We ran EAM (force field) on Ti2AgAu (space group P2/m) (superlattice, 2/2 stacking) and found that its V/N is 17.8 Å3/atom.
We ran PET-OMat-S (machine-learned potential) on MnPd2Pt2Ni3 (space group I4mm) (superlattice, 1/1 stacking) and found that its V/N is 13.6 Å3/atom.
We ran DFT (LDA) on L21 TiCo2Sn (remark: doubtful: it includes the strain energy of another functional's geometry) and found that its formation energy from the elements is -0.40 eV/atom. Experiment gives TiCo2Sn (Fm-3m) a formation enthalpy of -154 kJ/mol (powder, 298 K, high-temperature direct synthesis calorimetry).
When PbSe2 (space group I4/mcm) is calculated with DFT-PBEsol, the V/N is 26.2 Å3/atom.
When Hf2Sc2IrNi2Zn (space group R-3m) (superlattice, 2/2 stacking) is calculated with MACE-MPA-0 (machine-learned potential), the C44 is 37.64 GPa, the maximum phonon frequency at Γ (simulation cell) is 214.3 1/cm, the ν (Hill average) is 0.336, the longitudinal wave speed cL in a polycrystal is 4.261 km/s, the polycrystalline transverse sound velocity is 2.116 km/s and the θD from elastic constants is 274.3 K.
When BeMgCdSSe2 (space group Pmn21) (superlattice, 2/2 stacking) is calculated with PET-OMat-S (machine-learned potential), the Voigt–Reuss–Hill shear modulus is 21.66 GPa, the modulus of elasticity (Hill average) is 57.51 GPa, the ν (Hill average) is 0.327, the longitudinal wave speed cL in a polycrystal is 4.577 km/s, the polycrystalline transverse sound velocity is 2.319 km/s and the θD from elastic constants is 271.9 K.
We ran PET-MAD-S 1.6 (machine-learned potential) on NaPoS2 (space group I41/amd) and found that its formation energy from the elements is -0.63 eV/atom.
When YGaGe (space group P2/c) (2 + 2 superlattice) is calculated with DFT-PBEsol, the DOS within ~0.4 eV of EF is 0.398 states/eV per atom.
When K2AlInSb2 (space group P2/m) (2 + 2 superlattice) is calculated with DFT-r2SCAN, the formation energy from the elements is -0.46 eV/atom.
We ran DFT (LDA) on Mn2CoSn (space group F-43m) (remark: doubtful) and found that its magnetic moment is 0.75 μ_B/atom. Measurements on Mn2CoSn (F-43m) find a saturation moment per atom of 0.745 μB (polycrystal, 5 K, SQUID).
We ran DFT-PBEsol on MnCdSe2 (space group P-3m1) (superlattice, 3/3 stacking) (remark: not the ground state) and found that its magnetic moment is 1.07 μ_B/atom.
When MgZnC2N4 (space group R-3m) (superlattice, 1/1 stacking) is calculated with PET-OMAD-S (machine-learned potential), the C44 is 2.45 GPa and the ν (Hill average) is 0.404.